Crystal; Space group; Case; Method; Result; experimental value
ZrCo; Cmcm; -; r2SCAN; "shear modulus 42 GPa; Young's modulus 114 GPa"; ZrCo (Pm-3m): shear modulus 49.2 GPa (polycrystal, 296 K, ultrasonic), Young's modulus 132 GPa (polycrystal, 296 K, ultrasonic)
Ba6Mg19In4 intermetallic; F-43m, cubic; -; BEEF-vdW; formation energy -0.2 eV per atom; -
Ca3 Li4 N6 Si2; C2/m, monoclinic; -; r2SCAN; "shear modulus 84 GPa; Young's modulus 197 GPa"; -
Ag3 Ge3 P6 Pb2; I-43m, cubic; -; r2SCAN; formation energy 0.0 eV per atom; -
Li2ZnGeS4; Pc; Ga on Ge's site; r2SCAN, against HSE06's band edges; "defect's donor level, below the conduction-band bottom 3.12 eV; dopant acceptor level above the valence-band top 0.86 eV; defect's deepest level, from the nearer band edge 0.86 eV"; -
Ge1 Si5 Ti3; C2, monoclinic; -; r2SCAN; magnetic moment 0.0 μB per atom; -
strontium magnesium platinum fluoride Sr6MgPt7F42; R-3, rhombohedral; -; r2SCAN0; formation energy -2.7 eV per atom; -
rubidium indium gallium fluoride RbInGa2F8; Pmmn, orthorhombic; -; r2SCAN+rVV10; magnetic moment 0.0 μB per atom; -
iron hafnium telluride FeHfTe; F-43m, cubic; elements: metals; r2SCAN; energy of the cheapest swap of two unlike atoms 3.90 eV; -
palladium thallium boride Pd12Tl4B; Cmmm, orthorhombic; -; r2SCAN; volume 16 Å³ per atom; -
Ta6NiPd intermetallic; Pm-3, cubic; -; r2SCAN; bulk modulus 217 GPa; -
La7Ni17; I-42m; -; r2SCAN; "density 8.70 g/cm³; cohesive energy 4.67 eV/atom; states at Fermi level 0.703 per eV per atom"; -
Zr36CoAu17C18; Amm2; -; r2SCAN; "density 9.40 g/cm³; energy above competing phases 90 meV/atom; cohesive energy 6.36 eV/atom; states at Fermi level 0.83 per eV per atom"; -
Li2TaGa; F-43m; (100) surface; r2SCAN; surface energy 0.0 J/m²; -
HgBe3Te4; P63mc; (21-30) surface; r2SCAN+rVV10; surface energy 0.4 J/m²; -
NiAg2Sn3; P63/mmc; -; r2SCAN+rVV10; "density 8.53 g/cm³; energy above competing phases 67 meV/atom; cohesive energy 3.62 eV/atom; states at Fermi level 0.34 per eV per atom"; -